Computed values

With revTPSS, we obtain for HfNb7C2N6 in Pmm2, #25 (at 15 GPa) a volume of 10.7 Å³ per atom.
Calculations on Tl2BiSbSe4 in C2/m, #12 ((010) in-plane biaxial strain of +1%) with DFT-PBEsol yield a volume of 28.5 Å³ per atom.
Calculations on ScGa2AlSe6 in R3, #146 with DFT (LDA) yield a volume of 21.1 Å³ per atom.
Calculations on In3P2As in Imm2 with DFT (LDA) yield a volume of 25.7 Å³ per atom.
Calculations on PdNi3Ge2Si2 in Pm, #6 (at 7.5 GPa) with DFT-PBEsol yield a volume of 12.6 Å³ per atom.
Calculations on SnSSe in R3m, #160 with PBE+D3(BJ) yield a volume of 22.6 Å³ per atom.
With rigid-ion Morse (force field), we obtain for rutile GeO2 in P42/mnm, #136 ((001) in-plane biaxial strain of +3%) a volume of 9.8 Å³ per atom. Experimentally, unstrained GeO2 (P42/mnm) has a volume of 9.23 Å³/atom (diffraction).
With DFT-PBEsol, we obtain for ZrTaTi6Si8 in Pmm2, #25 a volume of 14.7 Å³ per atom.